Calculated properties

Calculations on the gas-phase reaction HfCp2Cl2 + cyclo[NHSiH2NHSiH2] → Hf(NHSiH2NHSiH2Cl)Cp2Cl (second reactant: a molecular model of a silazane ring of two Si; surface modeled: silicon nitride) with ωB97X-D3(BJ) yield a Hirshfeld charge on the Hf in the product of 0.55 e and a Hirshfeld charge on the Si at the reaction site in the product of 0.38 e. With DD-RSH-CAM, we obtain for a substitutional In impurity at the Si site (InSi) in beta-Si<sub>3</sub>N<sub>4</sub> (#176) (remark: a lower state may be missing; the carriers may be the host's own; a charge may not be stable; this method missed its lab check) a transition level above valence band (-1/-3) of 6.31 eV and a transition level below conduction band (-1/-3) of 0.57 eV. With B3LYP-D4/C-PCM, we obtain for the second transition state in the aqueous cleavage of the Si-O bond of Si(CH3)2(OH)-OSiH3 (a cluster model of a low-k organosilicate) by water (helped by H3PO4) (3 further explicit waters, etchant at 1 mol/L, associative path; at this point: Si-O breaks and H transfer) a Si-O distance (bond to the leaving group) of 2.237 Å and a magnitude of the imaginary frequency of 61 cm-1. Calculations on a C atom (in C4H12NSi; bonded to 3 H and Si; one of 2 alike) of the adsorbed product of the step SiMe2(NMe2)2 → SiMe2(NMe2)* + NMe2* on bare, unpassivated (100) TiN (surface coverage 0.86 nm⁻²) with r²SCAN+rVV10 (remark: the product may have lower forms) yield a shortest bond length C-H of 1.09 Å, a longest bond length C-H of 1.10 Å, a bond length C-Si of 1.90 Å and a height above the adsorbate-free surface's top heavy atom of 4.0 Å. With ωB97M-V//ωB97X-D3(BJ), we obtain for gaseous OsMe3⁻ (anion of: trimethylosmium) a ground-state spin multiplicity of 1. With r²SCAN+rVV10, we obtain for a free-standing (010) slab of polar orthorhombic (Pca21) ZrO<sub>2</sub> with 6 cation layers (polar axis ∥ c, double-sided H<sub>2</sub>O adsorption at 4 per 27 Å² per face) (remark: not checked against measurements) an energy relative to the bulk monoclinic (P21/c) phase and free H2O at 0 K of -234.9 meV per cation and an energy of the crystal that it was cut from relative to the bulk monoclinic (P21/c) phase of 34.8 meV per cation. In experiments on LuRu (Pm-3m), a = 3.329 Å (diffraction). With r²SCAN, we obtain for LuRu (#221) a lattice constant a of 3.312 Å. With rev-vdW-DF2//r²SCAN+rVV10, we obtain for the etch step *MoBr3 + *Br → MoBr4(g) (the Mo is an adatom, and takes Br from the terrace) on Mo(110) with 0.9×10¹⁴ cm⁻² Br adsorbed on the terrace (periodic surface cell, 1.12 nm² in area) (remark: not checked against measurements; the initial surface has a lower form; the open-shell product is less sure) a reaction energy (to the separated products) of 6.54 eV. Calculations on a substitutional Tc impurity at the Al site (TcAl) in wurtzite AlN (#186) (most stable geometry for each charge state) with HSE (remark: not checked against measurements) yield a relaxation volume (charge +1, Fermi level at the valence band top) of 3.8 Å³, a relaxation volume (charge +1, Fermi level at the conduction band bottom) of 10.8 Å³, a slope of the formation energy with tensile biaxial strain in the (001) plane (charge +1, Fermi level at the valence band top) of -45 meV/%, a slope of the formation energy with tensile strain under uniaxial stress along [100] (charge +1, Fermi level at the valence band top, minimum over orientations) of -21 meV/% and a slope of the formation energy with tensile strain under uniaxial stress along [100] (charge +1, Fermi level at the valence band top, maximum over orientations) of -6 meV/%. Calculations on a Ga atom (neighbours O at 1.84, 1.85, 1.86 and 1.87 Å; nearest metal Zn at 2.96 Å; 4.48 Å from the defect) at an O vacancy holding two H (charge +1; as one H on metal and a hydroxyl; the missing O was bonded to 2 In and 1 Ga; nearest metals Ga at 1.9 Å, In at 2.4 Å, In at 2.5 Å, Zn at 3.2 Å and Zn at 3.7 Å) in amorphous In-Ga-Zn-O (In:Ga:Zn = 5:1:6) with r²SCAN (remark: a learned potential made the glass; this form is never the stable one in HSE06) yield a net s spin on the atom (in its PAW sphere) of 0.004 electrons, a net p spin on the atom (in its PAW sphere) of 0.004 electrons and a net d spin on the atom (in its PAW sphere) of 0.001 electrons. With RPBE on r²SCAN geometries, we obtain for a substitutional W impurity at the Si site (WSi) in TiSi<sub>2</sub> (#70) (chemical potentials bounded by the elemental phases or spontaneous vacancy formation, competing compounds not considered) (remark: not checked against measurements) a solution energy (Ti-rich, W from bulk W) of 1.13 eV and a solution energy (Si-rich, W from bulk W) of 1.91 eV. Calculations on the gas-phase ion-pair formation e⁻ + GaCl2(dmp) → GaCl(dmp)⁺ + Cl⁻ + e⁻ (dmp: 3-dimethylaminopropyl) with r²SCAN-D4//ωB97X-D3(BJ) (remark: not checked against measurements) yield a thermochemical threshold energy at 0 K of 6.67 eV. With r²SCAN+rVV10, we obtain for HfCl4 adsorbed on fluorinated α-Al2O3(1-102), with 8.2 terminal F and 8.2 bridging F per nm² (coverage 0.82 per nm², intact) (remark: partly dissociated, with a bond stretched by over 18%; the surface is metastable, as it has a lower form; at best metastable, as a reacted form is lower in r2SCAN+rVV10; a bond of the surface opens) a deformation energy of the surface of 1.99 eV, a deformation energy of the adsorbate of 2.50 eV, an interaction energy of the deformed adsorbate and surface of -6.34 eV, a nonlocal dispersion term of the adsorption energy of -0.43 eV, a zero-point energy change on adsorption of 0.03 eV and a highest harmonic wavenumber of the adsorbate of 486 cm-1. With ωB97M-V/SMD//B3LYP-D4 with no outer waters, we obtain for the formation of [FeF<sub>6</sub>]³⁻ and H<sub>2</sub>O from [FeF<sub>5</sub>(H<sub>2</sub>O)]²⁻ and F⁻ in aqueous solution (remark: this method missed its lab check; the method's mean absolute error on like measurements is 8.1 log units) a log10 of the binding constant at 25 °C of 5.4 and a standard Gibbs energy of reaction at 25 °C of -30.8 kJ/mol. With B2GP-PLYP-D3(BJ)//ωB97X-D3(BJ), we obtain for the gas-phase dissociative electron attachment e⁻ + AlH2(NEtMe2) → AlH2⁻ + NEtMe2 (remark: not checked against measurements) a thermochemical threshold energy at 0 K of 0.24 eV. With r²SCAN + spin-orbit coupling, we obtain for Pd3Pb2Te2 (Pmmn) (r2SCAN structure, axes a < c < b) a ballistic conductance per area (across the (111) plane) of 0.214 ×10¹⁵ S/m². With RPBE, we obtain for the (11-28) twin boundary of TaN in its WC-type structure (remark: not checked against measurements) a grain boundary energy of 2.401 J/m². With PBEsol (partly with r²SCAN force constants) + T-matrix and Boltzmann transport, we obtain for a substitutional F impurity at the C site (FC) in 4H-SiC (4H polytype, hexagonal (h) C site, neutral, 1 unpaired electron, F relaxed off the site, 1e20 defects/cm³, averaged over directions) (remark: the same calculation in r2SCAN missed its lab check; leaves out scattering by the defect's spin or reorientation; may not be converged in the phonon mesh; from a small supercell, whose images affect the defect strongly; rough, as an atom is too loosely held to be harmonic) a lattice thermal conductivity at 300 K (with only the defect's mass change) of 412 W/(m K) and a lattice thermal conductivity at 300 K (with only the defect's force-constant change) of 133 W/(m K). With r²SCAN on r²SCAN+rVV10 geometries, we obtain for a surface Zn atom (bonded to 3 O, and to O of the adsorbate; 1.6 Å below the adsorbate-free surface's top heavy atom) beside intact adsorbed iPrOH on bare amorphous InGaZnO4 (coverage 0.86 per nm²) (remark: one small patch, and a learned potential made the glass) a Bader charge of Zn (ground state) of 1.31 e and a Bader charge of Zn (with the core hole, counting its charge) of 1.91 e. Calculations on an extra Sc atom in amorphous Si3N4 (charge +3, mean over cells' lowest sites) with r²SCAN (remark: this method missed its lab check; a learned potential made the glass; the guest binds to a flaw of the glass in some cells) yield a distance from Sc to its nearest atom of 2.01 Å. With r²SCAN molecular dynamics, we obtain for the recoil ejection of HfF from the surface of amorphous HfO2 with 6.7 OH per nm², then modified (OH replaced by F: 0.8 per nm²) (kick along the outward normal to the group HfF as a whole, which has 6 Hf-O bonds to the surface and whose Hf lies 1.67 Å below the highest atom, 1.19 nm² cell at 0 K, one trajectory after a recoil of 15.4 eV) (remark: may be off, as the trajectory didn't conserve energy well; the fragment may still share charge with the slab where its flight was stopped; a learned potential made the glass) a kinetic energy of the HfF along the normal (at 137.63 fs) of 2.62 eV, a kinetic energy of the HfF along the normal (at 170.62 fs) of 2.36 eV, a kinetic energy of the HfF along the normal (at 200.13 fs) of 3.61 eV, a kinetic energy of the HfF along the normal (at 228.26 fs) of 2.93 eV and a kinetic energy of the HfF along the normal (at 258.12 fs) of 2.62 eV. Calculations on TiAl2 (I41/amd) (r2SCAN structure) with r²SCAN + Boltzmann transport with a constant mean free path (remark: this method missed its lab check; the bands' parts of the mean Hall coefficient nearly cancel, so unequal scattering could change even its sign; so anisotropic that a polycrystal's value can lie far from the mean) yield an ordinary weak-field Hall coefficient at 295 K (negative if electron-like) (field along a) of -1.14 ×10⁻¹⁰ m³/C, an ordinary weak-field Hall coefficient at 295 K (negative if electron-like) (field along c) of -2.32 ×10⁻¹⁰ m³/C and an ordinary weak-field Hall coefficient at 295 K (negative if electron-like) (averaged over directions) of -1.53 ×10⁻¹⁰ m³/C. With CCSD(T)//ωB97X-D3(BJ), we obtain for the gas-phase dissociation RuMeCl3 → RuMeCl2 + Cl (remark: not checked against measurements; some of this molecule's thresholds have a large triples correction; a ground state's spin is unsure) a bond dissociation energy at 0 K of 2.48 eV. Calculations on cubic rocksalt (B1) GaN with 4.17% scandium substitution on the cation sublattice (cell and ions relaxed to zero stress, single Ga<sub>46</sub>Sc<sub>2</sub>N<sub>48</sub> SQS cell) with HSE06 on r²SCAN+rVV10 geometries (remark: this method missed its lab check) yield a calculated band gap (counting any defect levels) of 1.94 eV. With TASK on r²SCAN+rVV10 geometries, we obtain for 2H-WS2 (P63/mmc) with N on 2.08% of the S sites (7.7×10²⁰ cm⁻³) (bulk layered crystal, periodic array of neutral dopants, at the undoped r2SCAN+rVV10 lattice, no spin-orbit coupling) (remark: not checked against measurements) a shift on doping of the lowest level into which the conduction band edge splits of 0.003 eV, a spectral weight of the lowest level into which the conduction band edge splits of 29 %, a shift on doping of the second-lowest level into which the conduction band edge splits of 0.068 eV, a spectral weight of the second-lowest level into which the conduction band edge splits of 53 %, a shift on doping of the third-lowest level into which the conduction band edge splits of 0.188 eV and a spectral weight of the third-lowest level into which the conduction band edge splits of 11 %. With ωB97M-V/SMD//B3LYP-D4, we obtain for Si-Si bond cleavage in Si(SiH<sub>3</sub>)(OH)<sub>2</sub>-SiH<sub>3</sub> (a cluster model of silicon) by HF<sub>2</sub>⁻ in aqueous solution (with 3 extra explicit water molecules and 1 M etchant, via an associative route) (remark: this method missed its lab check) an electronic energy of the reactant complex relative to the separated reactants of -45.3 kJ/mol, an electronic energy of the first transition state relative to the separated reactants (Si-F forms and 2 H transfers) of -21.0 kJ/mol, an electronic energy of the first intermediate relative to the separated reactants (adduct) of -38.4 kJ/mol, an electronic energy of the second transition state relative to the separated reactants (Si-Si breaks) of -19.0 kJ/mol, an electronic energy of the second intermediate relative to the separated reactants (with the bond broken and a new group on the center) of -18.8 kJ/mol and an electronic energy of the third transition state relative to the separated reactants (H transfer) of -12.8 kJ/mol. With r²SCAN+rVV10, we obtain for the reaction O-H* + HfCl4 → O-HfCl3* + HCl at a full inhibitor layer of CF3COOH (bound by CF3COOH + OH* → C2O2F3* + H2O; 3.4 per nm²) on a-SiO<sub>2</sub> with a surface OH coverage of 4.1 per nm² (1.45 nm² of surface per supercell) (remark: not checked against measurements; one patch of a glass that a learned potential made; the slab has a lower form) a transition-state energy (relative to the separated reactants) of 0.50 eV, an activation barrier (from the adsorbed state) of 1.27 eV, a shift of the transition-state energy by the inhibitor (inhibited less uninhibited surface, each at its best site) of 1.23 eV, a reaction energy (from the separated reactants to the adsorbed products) of 0.47 eV and a reaction energy (from the separated reactants to the separated products) of 0.49 eV. With HSE06-D3(BJ)//r²SCAN+rVV10 with a ωB97M-V cluster correction, we obtain for the reaction SiH3CH3(g) → SiH2CH3* + H* (dissociative adsorption) at the two atoms of one dimer (bare Si and bare Si) on otherwise hydrogen-terminated Si(001) 2x1 surface (slab model with a 2.36 nm² lateral cell) (remark: not checked against measurements) an adsorption energy before reaction (negative if bound) of -0.54 eV and a reaction energy (from the separated reactants to the product) of -2.46 eV. With rev-vdW-DF2//r²SCAN+rVV10, we obtain for the reaction O-H* + HfCl4 → O-HfCl3* + HCl at a full inhibitor layer of trimethoxy(propyl)silane (bound by Si(nPr)(OMe)3 + H* → SiC5H13O2* + CH4O; 1.6 per nm²), less one molecule per cell, on a-Ta<sub>2</sub>O<sub>5</sub> with a surface OH coverage of 4.7 per nm² (1.27 nm² of surface per supercell) (remark: not checked against measurements; one patch of a glass that a learned potential made; the slab has a lower form) a transition-state energy (relative to the separated reactants) of -0.97 eV, an activation barrier (from the adsorbed state) of 0.56 eV, a shift of the transition-state energy by the inhibitor (inhibited less uninhibited surface, each at its best site) of 0.16 eV and a reaction energy (from the separated reactants to the separated products) of -1.39 eV. Calculations on the gas-phase reaction [HfH4]2 → 2 HfH4 with ωB97M-V//PBE0-D3(BJ) (remark: not checked against measurements) yield a dissociation enthalpy at 298 K of 153.2 kJ/mol, a Gibbs energy of reaction at 298 K and 1 bar of 115 kJ/mol, a Gibbs energy of reaction at 500 K and 1 bar of 89 kJ/mol and a Gibbs energy of reaction at 700 K and 1 bar of 64 kJ/mol. Calculations on TiO<sub>2</sub>:Sc (anatase, 3 Sc_Ti and 1 Sc_int in 12 formula units) (lowest in energy of the arrangements tried, cell shape and volume relaxed, space group P1, parent anatase cell axes with a ≤ b) with r²SCAN+rVV10 (remark: not checked against measurements; the cell is polar, so this may be a frozen ferroelectric's response; includes local shifts around the defects) yield an ionic polarization from formal charges of 5.8 μC/cm². With RPBE + a Boltzmann size-effect model, we obtain for YMgCu4 (F-43m) (averaged over orientations, single crystal with fully diffuse surfaces) (remark: not checked against measurements; its bulk resistivity comes from a calculation that missed its lab check) a square-wire resistivity at 295 K (5 nm wide) of 40.9 μΩ cm, a square-wire resistivity at 295 K (10 nm wide) of 27.0 μΩ cm, a square-wire resistivity at 295 K (20 nm wide) of 20.0 μΩ cm and a square-wire resistivity at 295 K (50 nm wide) of 16.0 μΩ cm.